DFT results

rhombohedral GeSb₂Te₄ (GST124) (No. 160), sheet, 1L
functional: HSEsol
computed band gap: 0.65 eV

rhombohedral CdPtF₆ (No. 148), neutral native F interstitial (Fᵢ), supercell size: 32 atoms
functional: HSE06
computed widest gap near the Fermi level: 3.621 eV
computed gap between filled and empty levels: 0.069 eV
net spin moment of the cell: 1 μB
largest spin moment on one atom: 0.204 μB

Cd2PI (P3m1), (11-20) surface, 10.9 Å film
functional: PBE
remark: doubtful: it includes the strain energy of another functional's geometry
surface energy: 0.26 J/m²

CuInTe2 (P-4m2), sheet, 2 layers
functional: PBEsol+D3(BJ)
electron affinity: 3.84 eV

Mo (Im-3m), (001) surface, 9.4 Å film
functional: r2SCAN+rVV10
remark: doubtful: it includes the strain energy of another functional's geometry
surface energy: 3.81 J/m²
measured: Mo (Im-3m): mean surface energy = 3 J/m²

orthorhombic InGaN₂ (No. 26)
functional: LDA
volume: 13.0 Å³ per atom

orthorhombic MgZnO₂ (No. 26)
functional: SevenNet-l3i5 (machine-learned potential)
shear modulus (Hill average): 41.74 GPa
Young's modulus (Hill average): 112.2 GPa

orthorhombic RuSe₂ (ruthenium diselenide) (No. 58), (100) slab, film thickness 4.9 Å
functional: PBE
work function: 4.83 eV